When TiGe2 (space group Immm) is calculated with PBE, the atomic volume is 16.4 Å3/atom. In experiments on TiGe2 (Fddd), the volume is 15.97 Å³/atom (diffraction).
When Mo3WS8 (space group Imm2) is calculated with PET-OMAD-S+D3(BJ) (machine-learned potential), the atomic volume is 16.3 Å3/atom.
When HfO2 (space group P4_2/nmc) is calculated with r2SCAN, the atomic volume is 10.9 Å3/atom. Experimentally, HfO2 (P21/c) has a volume of 11.53 Å³/atom (diffraction).
When PtPdFe2 (space group C2/m) is calculated with SevenNet-0 (machine-learned potential), the atomic volume is 13.9 Å3/atom.